DFT results

Task: estimate the GAM result for K2Zn2AsSb [#187] (remark: without LO-TO splitting).
Answer: highest zone-center phonon frequency 193 cm⁻¹

Q: What does DFT-PBEsol give for SrMgZn2Ge2 [#164]?
A: The density of states within about 0.2 eV of the Fermi level is 0.211 states/eV per atom, the shear modulus (Hill average) is 28.77 GPa, the Young's modulus (Hill average) is 73.64 GPa, the elastic constant C11 is 123.1 GPa, the elastic constant C12 is 44.52 GPa and the elastic constant C13 is 36.18 GPa.

Q: What does MACE-MPA-0 (machine-learned potential) give for Ti2W3 [#166] (+2% (0001) biaxial strain)?
A: The volume is 16.5 Å³ per atom.

Task: estimate the vdW-DF-cx result for Ni4Cu3 [#146].
Answer: net magnetic moment 0.19 μB per atom

Q: What does MACE-MPA-0 (machine-learned potential) give for TiPdNiAl [F-43m]?
A: The volume is 14.0 Å³ per atom.

Task: estimate the rVV10 result for VZr2S6 [P-31m].
Answer: net magnetic moment 0.11 μB per atom

Task: estimate the PBEsol+DMFT result for L12 Fe3Pt [Pm-3m] (+3% biaxial strain in the (111) plane).
Answer: largest lasting moment of a d shell in the paramagnet 2.395 μB and largest instantaneous moment of a d shell 2.701 μB

Task: estimate the rSCAN result for Ga6PAs4Sb [#156] (remark: doubtful: the gap is so narrow that the bands may be crossed or inverted).
Answer: computed smallest direct gap 0.037 eV

Task: estimate the DFT-PBEsol result for TiAl3Co4 [#229].
Answer: bulk modulus 197 GPa

Q: What does HSEsol give for KBeAs [P-6m2]?
A: The mean electron effective mass is 0.46 electron masses.

Q: What does PET-OMAD-S+D3(BJ) (machine-learned potential) give for HfTiS4 [#164]?
A: The volume is 18.6 Å³ per atom.

Task: estimate the hybrid DFT (HSE06) result for Ga2SbSe [#12].
Answer: density of states within about 0.4 eV of the Fermi level 0.306 states/eV per atom

Task: estimate the DFT-PBEsol result for Y2SiS [#141].
Answer: lowest optical phonon at the zone centre (negative if imaginary) 105.2 cm⁻¹, resistivity from phonons at 300 K (in the basal plane) 31.79 μΩ cm, resistivity from phonons at 300 K (along c) 33.00 μΩ cm, electron-phonon coupling constant λ 0.157 and electrons' mean free path at 300 K 13.63 nm

Task: estimate the MACE-MPA-0 (machine-learned potential) result for CdS [#160] (+2.25% (0001) biaxial strain) (remark: without LO-TO splitting).
Answer: highest zone-center phonon frequency 265 cm⁻¹
As measured, CdS (F-43m) has a highest zone-centre phonon of 246 cm⁻¹ (film, 4.1 nm, 100 K, in situ resonant Raman).

Task: estimate the hybrid DFT (HSE06) result for Sc3GaAl2N6 [#164].
Answer: computed band gap 2.14 eV

Q: What does HSE12s give for Ta2W2Mo [#107]?
A: The computed band gap is 0.00 eV.